First-principles data

According to PET-OMat-S (machine-learned potential), RhCu3Al6 (P3m1) has a cell volume per atom of 15.1 Å^3/atom.
According to PET-MAD-S 1.6 (machine-learned potential), LiBaCa3B3N6 (R-3m) has a cell volume per atom of 13.5 Å^3/atom.
At the GGA-PBEsol level, FePt3Ni3 (R3m) shows a cell volume per atom of 12.9 Å^3/atom.
At the GGA-PBEsol level, Hf5SnSi2 (I4/mcm) shows a cell volume per atom of 19.0 Å^3/atom.
As measured, unstrained UO2Br (Cmcm) has a volume of 20.63 Å³/atom (diffraction). According to rVV10, UO2Br (Cmcm) (uniaxially strained by +0.8% along [100]) has a cell volume per atom of 21.3 Å^3/atom.
According to SevenNet-0 (machine-learned potential), Sn2SbTeSe3 (C2) has a cell volume per atom of 31.2 Å^3/atom.
Experiment gives TaSn2 (Fddd) a volume of 22.04 Å³/atom (diffraction). At the PET-OMAD-S (machine-learned potential) level, TaSn2 (Fddd) shows a cell volume per atom of 21.8 Å^3/atom.
As measured, Nb6C5 (C2/m) has a volume of 12.00 Å³/atom (diffraction). According to SevenNet-l3i5 (machine-learned potential), monoclinic Nb6C5 has a cell volume per atom of 12.4 Å^3/atom.
Experimentally, unstrained NbAs (I41md) has a volume of 17.39 Å³/atom (diffraction). According to rVV10, NbAs (I4_1md) (uniaxially strained by -2.25% along [110]) has a cell volume per atom of 18.0 Å^3/atom.
At the GGA-PBEsol level, Zr2WRu3Si3 (Amm2) (+3% biaxial strain parallel to (001)) shows a cell volume per atom of 15.4 Å^3/atom.
According to rev-vdW-DF2, Zr4S5Se2Te (P3m1) has a cell volume per atom of 23.9 Å^3/atom.
At the HSE level, Pb2Ti2O5 (P4/mmm) shows a cell volume per atom of 13.9 Å^3/atom.
At the r²SCAN level, PdCuPTe2 (Cmc2_1) shows a cell volume per atom of 21.9 Å^3/atom.
At the CHGNet 0.3.0 (machine-learned potential) level, Zn2Ge2PAs3 (P1) (uniaxially strained by -2% along [100]) shows a cell volume per atom of 22.9 Å^3/atom.
According to HSE, CuGa4MnSe8 (R3m) (+3% biaxial strain parallel to (0001)) has a cell volume per atom of 22.6 Å^3/atom.
At the PET-OMat-S (machine-learned potential) level, Mg4SiGe3P2As6 (P1) (uniaxially strained by -1.5% along [001]) shows a cell volume per atom of 24.3 Å^3/atom.
According to SevenNet-0 (machine-learned potential), Ti2Al2WRu3 (P4mm) has a cell volume per atom of 14.7 Å^3/atom.
At the PET-OMAD-S (machine-learned potential) level, Ca2Pd3AgGa4 (P-4m2) shows a cell volume per atom of 18.8 Å^3/atom.
According to r2SCAN+D3(BJ), Al9Tl3N2 (P-3m1) has a cell volume per atom of 17.9 Å^3/atom.
Measurements on ZnS (8-layer polytype, P63mc) find a volume of 19.71 Å³/atom (diffraction). According to MACE-MPA-0 (machine-learned potential), ZnS (P6_3/mmc) (remark: doubtful: it relaxed to a cell whose proportions differ from the given one's by over 8%) has a cell volume per atom of 26.4 Å^3/atom.
At the MACE-MPA-0 (machine-learned potential) level, PdIn2 (I4/mcm) shows a cell volume per atom of 21.1 Å^3/atom.
At the SevenNet-l3i5 (machine-learned potential) level, InGaMgS4 (R3m) shows a cell volume per atom of 22.1 Å^3/atom.
At the SevenNet-l3i5 (machine-learned potential) level, Ru3PtNiAl5 (P4mm) shows a cell volume per atom of 13.6 Å^3/atom.
According to optPBE-vdW, Hf2MoMn3 (R-3m) has a cell volume per atom of 15.3 Å^3/atom.
At the GGA-PBEsol level, SrAu5Zn (I-4m2) (at 10 GPa) shows a cell volume per atom of 17.7 Å^3/atom.
According to r²SCAN, BiSbTe (P4/nmm) has a cell volume per atom of 30.9 Å^3/atom.
At the GGA-PBEsol level, TaTiCo2 (Pmmm) (Pmmm order) (remark: doubtful) shows a cell volume per atom of 13.3 Å^3/atom.
At the EAM (force field) level, CoCu5Ni2 (I4/mmm) shows a cell volume per atom of 11.5 Å^3/atom.
According to revTPSS, SiTe3 (P4/mmm) has a cell volume per atom of 28.6 Å^3/atom.
According to MS1, BaMoSe3 (P6_3/mmc) (under 1 GPa pressure) has a cell volume per atom of 25.9 Å^3/atom.
At the MACE-MPA-0 (machine-learned potential) level, NiSn2 (I4/mcm) shows a cell volume per atom of 19.4 Å^3/atom.
In the lab, C26H8Br2F14N2O4 (P-1) shows a volume of 11.57 Å³/atom (100 K, diffraction). At the HSE06+D3(BJ) level, C26H8Br2F14N2O4 (P-1) shows a cell volume per atom of 11.8 Å^3/atom.